Calculated properties

InSnI3 (space group C2/m), (110) surface, 8.6 Å film; DFT (PBEsol); surface formation energy 0.1 J/m^2
ZnIn2SnSb4 (space group I-42m), (100) surface plane, 6.4 Å film; hybrid DFT (HSE06); electron affinity 4.6 eV
TlCdInBr6 (space group P312), (11-20) surface plane, 3.5 Å film; hybrid DFT (HSE06); computed minimum direct band gap 4.555 eV
LaPt4CuGa2 (space group R-3m), (11-20) surface plane, 4.2 Å film; rev-vdW-DF2 (remark: doubtful: it includes the strain energy of another functional's geometry); surface formation energy 1.4 J/m^2
MgAgCu2 (space group I-4m2); MACE-MPA-0 (machine-learned potential); formation energy per atom 0.0 eV atom⁻¹
RhIn6 (space group P4/mmm), neutral In vacancy (site 1 of 3), 28-atom cell; hybrid DFT (HSE06); density of states within about 0.4 eV of the Fermi energy 0.402 states/eV per atom
CoRh2Te4, (001) film, about 12 Å thick (on the ordered crystal's own axes), with Se for the outermost Te; HISS (remark: doubtful: this k-mesh is coarse for a metal); electron work function 5.2 eV
TaW4Ge2Si8 (space group I4/mmm), Al atom occupying a Si lattice site (site 2 of 4), 6.25% Al; r2SCAN+SOC; density of states within about 0.4 eV of the Fermi energy 0.195 states/eV per atom
InSbGeTe4, Cd atom occupying an In lattice site in a sheet, 1 in 4; DFT (r2SCAN); computed width of the largest electronic gap close to EF 0.552 eV; computed highest occupied to lowest unoccupied eigenvalue gap 0.000 eV
YScFe2CGe2 (space group Cm), (010) surface plane, 7.7 Å film; DFT (PBEsol); density of states within about 0.2 eV of the Fermi energy 0.845 states/eV per atom; degree of spin polarisation around EF -13.34 %; maximum atom-resolved spin moment 1.029 Bohr magnetons
AgZnGa, (11-20) film, about 9 Å thick, with Au for the outermost Ag; DFT (PBEsol); electron work function 4.6 eV
ordered TlBr0.8I0.2 (space group I4/mmm), (110) surface plane, 6.6 Å film; DFT (PBEsol); surface formation energy 0.1 J/m^2
La6In2NO (space group Fm-3m), Zn atom occupying an In lattice site, 1 in 8; PET-MAD-S 1.6 (machine-learned potential); ΔE_sub 1.5 eV
Y2LuScO6 (space group P2_1/c); MACE-MPA-0 (machine-learned potential); mean atomic volume 13 Å^3/atom
TaNb2C2 (space group R-3m), Sc substituting for Nb, 1 in 14; DFT (r2SCAN); density of states within about 0.4 eV of the Fermi energy 0.335 states/eV per atom
Cs2NiCl5 (space group I4mm), (100) surface plane, 10.8 Å film; hybrid DFT (HSE06); maximum atom-resolved spin moment 0.985 Bohr magnetons
KRhF6, (11-20) film, about 8 Å thick, with Cl for the outermost F; DFT (r2SCAN) (remark: doubtful: a missing or small moment may come from starting with too little spin, or none); computed minimum direct band gap 0.287 eV
Li2AgVS3Se (space group Cm); SCAN; E_onset (α = 10 μm⁻¹) 2.018 eV; R at 589 nm 22.98 %; n at 589 nm 2.687; absorption index k at 589 nm 0.601; n at 193 nm 1.694; absorption index k at 193 nm 0.521
SrPd2Al (space group R-3m), (11-20) surface, 8.7 Å film; hybrid DFT (HSE06); computed band gap Eg 0.0 eV
ZrOsAs (space group P-62m); r2SCAN+SOC (remark: doubtful: it includes the strain energy of another functional's geometry); formation energy per atom -0.7 eV atom⁻¹
Ti4MoC5 (space group R-3m), Hf atom occupying a Ti lattice site (site 1 of 2), 1 in 16; DFT (PBEsol); density of states within about 0.4 eV of the Fermi energy 0.272 states/eV per atom
InVO4-V; DD-r2SCANH; computed width of the largest electronic gap close to EF 3.150 eV; computed highest occupied to lowest unoccupied eigenvalue gap 3.150 eV
Ba2ZrTiO6 (space group Fm-3m), neutral Cu at an interstitial site, 30-atom cell, from the pure elements; DFT (r2SCAN); formation enthalpy 4.8 eV
ordered In0.2Al0.8Sb (space group I-4), (100) surface plane, 4.9 Å film; DFT (PBEsol); E_vac − E_VBM 4.5 eV
CsPb2Cl5 (space group Immm); r2SCAN+rVV10; mean atomic volume 30 Å^3/atom [experimental value: CsPb2Cl5 (I4/mcm): volume 30.19 Å³/atom (223 K, diffraction)]
InGaAl4Se6 (space group Cm); MS0 (remark: doubtful); electron effective mass m* 0.60 m₀
BaSr2Sc2O6 (space group I4/mmm); DD-RSH-CAM; computed width of the largest electronic gap close to EF 4.769 eV; computed highest occupied to lowest unoccupied eigenvalue gap 4.769 eV
Fe4CoPt (space group P2/m); DFT-LDA; net magnetization 2.2 μB per atom
Ruddlesden-Popper Sr2TiO4 (space group I4/mmm), Na atom occupying a Ti lattice site, 1 in 5; r2SCAN+rVV10; computed width of the largest electronic gap close to EF 2.888 eV; computed highest occupied to lowest unoccupied eigenvalue gap 0.000 eV [experimental value: undoped Sr2TiO4 (Ruddlesden-Popper n=1 layered perovskite, tetragonal, I4/mmm): band gap 3.33 eV (powder, UV-Vis diffuse reflectance)]
tetragonal Cu3AsS4, In atom occupying a Cu lattice site (site 1 of 2), 1 in 12; DFT (PBEsol); ΔE_sub 0.2 eV
SrMgAg (space group Pnma), (100) surface plane, 7.7 Å film; r2SCAN+D4; electron work function 3.3 eV
K2PbCr2O8 (space group R-3m), neutral O vacancy (site 2 of 2), 26-atom cell; DFT (PBEsol); total spin moment per cell 1.993 Bohr magnetons; maximum atom-resolved spin moment 1.036 Bohr magnetons